Q: What does LDA give for the (110) Pb5S4Se surface in I4/mmm (5.9 Å thick film)?
A: The EA is 3.27 eV.

Q: What does r²SCAN+rVV10 give for InGaSSe in P-3m1?
A: The directionally averaged hole effective mass (harmonic mean) is 0.281 m0.

Task: estimate the PBE+D3 result for the (100) surface of rutile SnO2 in P42/mnm (9.5 Å film).
Answer: valence band maximum below the vacuum level 8.16 eV
Experiment gives SnO2 (rutile, P42/mnm) an ionisation energy of 8.5 eV.

Q: What does MS2 give for WC-type molybdenum phosphide?
A: The calculated band gap is 0.00 eV.
Measurements on MoP (P-6m2) find a band gap of 0 eV (a metal, no gap).

Task: estimate the PBE result for the (110) surface of SnGeSSe in Pmc21 (14.6 Å film).
Answer: valence band maximum below the vacuum level 4.69 eV

Task: estimate the PBE result for a sheet of MoW2SeS5.
Answer: calculated band gap 1.77 eV

Task: estimate the PBE+D3(BJ) result for a N dopant on an O site (next to 2 Ge and 1 Si) in GeSiO4 in P-421m (with 12.5% nitrogen).
Answer: total magnetic moment per cell 1 Bohr magnetons and largest on-site spin moment 0.292 Bohr magnetons

Q: What does PET-OMAD-S (machine-learned potential) give for Bi substituting for Ge in Si2GeSn in R3m (1 in 7)?
A: The ΔE_sub is 1.02 eV.

Q: What does PBE give for Si substituting for N in InGaAl2N4 in P-42m (1 in 16)?
A: The total magnetic moment per cell is 0.998 Bohr magnetons and the largest on-site spin moment is 0.166 Bohr magnetons.

Task: estimate the PBEsol result for Sc2S2Se in I-4m2 (remark: without LO-TO splitting).
Answer: highest-frequency Γ mode without LO–TO splitting 377 cm^-1

Task: estimate the PBE result for a neutral As vacancy (site 2 of 4) in Ga5As4Sb in Cm (30-atom cell, from the pure elements) (remark: doubtful).
Answer: formation energy E_f 2.90 eV

Task: estimate the r²SCAN result for the (100) Y2ScInN4 surface in I-4m2 (12.0 Å thick film).
Answer: surface energy per unit area 1.06 J/m^2

Q: What does SevenNet-0 (machine-learned potential) give for a neutral As-on-In antisite defect in CuPt-ordered InGaAs2 (28-atom supercell, elemental reference states)?
A: The formation energy E_f is 0.96 eV.

Task: estimate the PBEsol result for the (110) surface of CuSe in F-43m (5.7 Å film).
Answer: nearest-neighbor distance averaged over all atoms 2.299 Å, distance between the top and bottom atomic planes of the slab 4.204 Å and shortest interatomic distance 2.277 Å

Q: What does PBEsol give for TaNbPN in P1?
A: The ΔH_f is -0.85 eV atom⁻¹.

Task: estimate the PBE result for Au substituting for Ag (site 1 of 2) in Ag3Cu3Sn2 in Pmm2 (16.7% Au).
Answer: density of electronic states g(E) within roughly 0.4 eV on either side of the Fermi level 0.276 states/eV per atom

Task: estimate the PBEsol result for the (110) L10 PdAu surface (12.0 Å thick film).
Answer: nearest-neighbor distance averaged over all atoms 2.790 Å, distance between the top and bottom atomic planes of the slab 9.957 Å and shortest interatomic distance 2.774 Å

Task: estimate the PBEsol result for the (11-20) Ga3P2As surface in P3m1 (7.9 Å thick film).
Answer: EA 4.12 eV

Q: What does r²SCAN give for Hf2Zr2CN3 in R3m?
A: The cell parameter a is 3.245 Å and the length of lattice vector c is 31.80 Å.

Q: What does SCAN give for SiGe7 in P-43m?
A: The Γ-point frequency of the computational cell's topmost phonon branch is 387.1 cm^-1 and the enthalpy of mixing ΔH_mix with respect to pure Fd-3m germanium and Fd-3m silicon is 9.751 meV/atom.

Q: What does PBEsol give for tetragonal molybdenum dioxide?
A: The total magnetic moment per atom is 0.62 Bohr magnetons per atom.

Q: What does PBE give for the (11-20) VNbCN surface in P3m1 (7.3 Å thick film)?
A: The nearest-neighbor distance averaged over all atoms is 2.025 Å, the distance between the top and bottom atomic planes of the slab is 5.813 Å and the shortest interatomic distance is 1.884 Å.

Task: estimate the r²SCAN result for MnNiP in P-62m.
Answer: density of electronic states g(E) within roughly 0.4 eV on either side of the Fermi level 0.481 states/eV per atom, near-E_F spin polarization -3.42 % and largest on-site spin moment 3.466 Bohr magnetons

Task: estimate the PBEsol result for In2GaP3 in P3m1 (+0.5% in-plane biaxial strain, (0001)-oriented (pseudocubic {111})).
Answer: calculated widest band gap in the vicinity of the Fermi level 0.511 eV and calculated E_gap (HOMO-LUMO) 0.511 eV